Simulation summary

According to LAK, Cs3Sb2I9 (P-3m1) has a formation energy of -1.0 eV/atom.
According to r2SCANh, U3Si (I4/mcm) has a volume of 19 Å³/atom. In experiments on it, the volume is 19.77 Å³/atom (diffraction).